With GGA-PBEsol, we obtain for rhombohedral ScInN2 (R-3m) (pressure: 8 GPa) a mean electronic relative permittivity of 9.026, a long-wavelength refractive index (mean over directions) of 3.004 and a birefringence (extraordinary less ordinary index) of -0.087.

With WC, we obtain for orthorhombic InGaAl4P6 (C222) (+1.5% axial strain in the [010] direction) a hole mass (harmonic mean over directions) of 0.292 m_e.

With SevenNet-l3i5 (machine-learned potential), we obtain for Co3NiGeSi3 (Pm) (remark: doubtful: it relaxed to a cell whose proportions differ from the given one's by over 8%; without LO-TO splitting) a highest zone-center phonon of 408 cm⁻¹.

Calculations on trigonal ZrTa2N3 (P-3m1) with GGA-PBEsol yield a formation energy of -1.41 eV per atom.

With LDA, we obtain for monoclinic SnGe3Te4 (Cm) a formation energy of -0.15 eV per atom.

With PBE+D3(BJ), we obtain for trigonal HfSn3Se8 (P-3m1) a lattice constant a of 7.630 Å, a lattice constant c of 6.027 Å, a density of 6.374 g/cm³ and a mean distance to the nearest neighbour of 2.700 Å.

Calculations on a freestanding sheet of WTiMoS6 (-1% in-plane uniaxial strain perpendicular to the shortest lattice vector) with GGA-PBE yield an energy relative to the unstrained cell of 1.124 meV/atom and a uniaxial stress, positive in tension of -1.124 N/m.

With revPBE, we obtain for tetragonal Sn2GeC (P-4m2) ((001) biaxial strain, ε = +2%) a computed band gap of 0.00 eV.

With GGA-PBE, we obtain for tetragonal TbAs (terbium monoarsenide) (I4/mmm) a density of 7.678 g/cm³, a mean distance to the nearest neighbour of 2.933 Å, a lattice constant a of 4.153 Å, a lattice constant c of 5.866 Å and a mean distance from the As site to its 6 nearest neighbours of 2.935 Å.

Calculations on pyrite-type MgTe2 (Pa-3) with GGA-PBEsol yield a volume of 28.6 Å³ per atom. Experimentally, MgTe2 (Pa-3) has a volume of 28.89 Å³/atom (diffraction).

Calculations on orthorhombic Ag6ZnSi (Pmm2) with GGA-PBE yield a volume of 17.1 Å³ per atom.

With PET-MAD-S 1.6 (machine-learned potential), we obtain for orthorhombic TiSi2O6 (C222) ((100) biaxial strain, ε = -0.75%) an energy relative to the unstrained cell of 0.886 meV/atom and a mean in-plane stress, positive in tension of -1.158 GPa.